Crystal & Symmetry & Functional & Remark & Cell volume per atom [Å3/atom] & experimental value \\
\hline
NiAg2Zn5 & I4/mmm & MACE-MPA-0 (machine-learned potential) & doubtful: it relaxed to a cell whose proportions differ from the given one's by over 8% & 14.7 & - \\
KAuSe & Cmcm & HSE & - & 31.6 & volume 29.27 Å³/atom (diffraction) \\
CaLaPdAu & F-43m & r²SCAN & - & 24.3 & - \\
Pt3SSe3Te2 & Cm & PET-OMAD-S (machine-learned potential) & - & 21.1 & - \\
ordered ZnS0.5Se0.5 & Pmn21 & DFT-LDA & - & 19.9 & - \\
ordered InAs0.4Sb0.6 & Cm & r²SCAN & - & 32.4 & - \\
NbW2SSe5 & Cm & r2SCAN+D3(BJ) & - & 20.5 & - \\
V5CrPd2 & P-4m2 & GGA-PBEsol & - & 13.2 & - \\
Zr4Ru & P-1 & r²SCAN & - & 20.7 & - \\
HgInPS & Cm & HSE & - & 25.8 & - \\
Hf4ZrC2N3 & I4mm & r²SCAN & - & 12.1 & - \\
Sr2AgCuBi2 & Amm2 & r²SCAN & - & 29.1 & - \\
Li8O2BrCl3 & Amm2 & MACE-MPA-0 (machine-learned potential) & - & 14.3 & - \\
ordered Bi4Se0.5S2.5 & C2/m & rev-vdW-DF2 & - & 28.7 & - \\
AgInHfS3 & Cmcm & PET-OMat-S (machine-learned potential) & - & 23.9 & - \\
Zr2TiPt2Ni & P21/m & r²SCAN & - & 17.4 & - \\
Ni3Pt4In & Pmmm & MACE-MPA-0 (machine-learned potential) & - & 14.5 & - \\
LiVSi2O6 & C2/c & SevenNet-0 (machine-learned potential) & - & 10.9 & volume 10.33 Å³/atom (293 K, diffraction) \\
MnMoP2 & P63/mmc & GGA-PBEsol & - & 13.1 & - \\
Ca2SF2 & I4/mmm & PET-MAD-S 1.6 (machine-learned potential) & - & 16.6 & - \\
reidite (ZrSiO4) & I41/a & MACE-MPA-0 (machine-learned potential) & - & 10.3 & volume 9.81 Å³/atom (diffraction) \\
RbNa2Bi & Fm-3m & PET-MAD-S 1.6 (machine-learned potential) & - & 32.1 & - \\
Fr2SnI4 & I4/mmm & r²SCAN & - & 54.3 & - \\
ZnSbI & Cmcm & HSE06+D3 & - & 34.8 & - \\